First-principles data

| Crystal | Symmetry | System | lab value | Method | Result |
|---|---|---|---|---|---|
| C6H16ClN | P31c | at 1 GPa | C6H16ClN (P31c) at ambient pressure: a = 8.254, c = 6.996 Å (120 K, diffraction) | r2SCAN+D3(BJ) | unit cell dimension a 8.000 Å; lattice parameter c 6.754 Å; density 1.221 g/cm^3; ⟨d_NN⟩ 1.124 Å; shortest center-to-vertex distance in the Cl coordination polyhedron 1.993 Å; longest Cl–X distance (X = first-shell neighbor) 1.993 Å |
| CoPtSn8 | C222 | - | - | r2SCAN | unit cell dimension a 6.349 Å; unit-cell parameter b 11.45 Å; lattice parameter c 6.310 Å; density 8.718 g/cm^3; ⟨d_NN⟩ 2.695 Å |
| YbNiAs | P-62m | at 6 GPa | - | r2SCAN | unit cell dimension a 6.359 Å; lattice parameter c 4.117 Å; density 10.60 g/cm^3; ⟨d_NN⟩ 2.594 Å; ⟨d_NN⟩ (Ni site, 12-fold coordination) 2.805 Å |
| AlGaS2Te | Pmm2 | - | - | HSE06 | unit cell dimension a 7.124 Å; unit-cell parameter b 7.126 Å; lattice parameter c 10.22 Å; density 3.692 g/cm^3; ⟨d_NN⟩ 2.343 Å |
| C8H6Se2 | P21/c | at 1.5 GPa | - | r2SCAN+D3(BJ) | unit cell dimension a 9.179 Å; unit-cell parameter b 5.515 Å; lattice parameter c 7.518 Å; density 2.467 g/cm^3; ⟨d_NN⟩ 1.214 Å; shortest center-to-vertex distance in the C coordination polyhedron 1.077 Å |
| LiNbO3-type ZnGeO3 | - | -0.8% biaxial strain in the (11-20) plane | - | r2SCAN | unit cell dimension a 5.003 Å; lattice parameter c 12.96 Å; density 6.551 g/cm^3; ⟨d_NN⟩ 1.890 Å; shortest center-to-vertex distance in the O coordination polyhedron 1.867 Å; longest O–X distance (X = first-shell neighbor) 1.978 Å |
| GeSi5 | P3m1 | -1.2% uniaxial strain along [11-20] | - | r2SCAN | unit cell dimension a 3.851 Å; lattice parameter c 19.15 Å; density 2.900 g/cm^3; ⟨d_NN⟩ 2.355 Å; shortest center-to-vertex distance in the Si coordination polyhedron 2.348 Å; longest Si–X distance (X = first-shell neighbor) 2.412 Å |
| Rb3ReO4 | Imm2 | - | - | PBEsol | unit cell dimension a 6.391 Å; unit-cell parameter b 9.108 Å; lattice parameter c 5.980 Å; density 4.833 g/cm^3; ⟨d_NN⟩ 2.155 Å |
| H6InGaN2F6 | Cm | -2% biaxial strain in the (001) plane | - | r2SCAN | unit cell dimension a 9.536 Å; unit-cell parameter b 5.579 Å; lattice parameter c 5.797 Å; density 3.582 g/cm^3; ⟨d_NN⟩ 1.471 Å; shortest center-to-vertex distance in the H coordination polyhedron 1.020 Å |
| CrGeAl2 | I4/mmm | at 10 GPa | - | PBEsol | unit cell dimension a 3.650 Å; lattice parameter c 7.931 Å; density 5.612 g/cm^3; ⟨d_NN⟩ 2.581 Å; shortest center-to-vertex distance in the Al coordination polyhedron 2.581 Å; longest Al–X distance (X = first-shell neighbor) 2.695 Å |
| NbSn3S2Se6 | P3m1 | - | - | r2SCAN+rVV10 | unit cell dimension a 3.716 Å; lattice parameter c 24.63 Å; density 5.564 g/cm^3; ⟨d_NN⟩ 2.642 Å |
| CsTl2NbS4 | I-42m | - | - | HSE06 | unit cell dimension a 7.794 Å; lattice parameter c 8.531 Å; density 4.888 g/cm^3; ⟨d_NN⟩ 2.652 Å |